We ran OFR2 on Z-phase NbCrN (uniaxial [001] strain of +1%) and found that its volume per atom is 11.0 Å3/atom. Experimentally, unstrained NbCrN (P4/nmm) has a volume of 11.36 Å³/atom (diffraction).
We ran BEEF-vdW on TaCoGe (P4/nmm) (on the lattice of ZrCoGe) and found that its DOS within ~0.2 eV of E_F is 0.532 states/eV per atom.
We ran MACE-MPA-0 (machine-learned potential) on L12 Pd3Sn (Pm-3m) (+2% biaxial strain in the (110) plane) and found that its lowest optical phonon frequency at Γ (imaginary shown as negative) is 90.10 cm⁻¹.
We ran GGA-PBEsol on AgCuIn (I4mm) (-3% biaxial strain in the (100) plane) and found that its lowest optical phonon frequency at Γ (imaginary shown as negative) is 110.2 cm⁻¹.
When ZrHf2SSe5 (P3m1) is calculated with rVV10, the volume per atom is 25.3 Å3/atom.
We ran HSE on Cu2InGaSe4 (I-4) and found that its calculated electronic band gap is 1.11 eV.
When ScGaAl2N4 (P4mm) is calculated with r²SCAN, the ΔH_f is -1.27 eV/atom.
When HgCdSTe (R3m) is calculated with PET-MAD-S 1.6 (machine-learned potential), the bulk modulus B_0 is 43 GPa.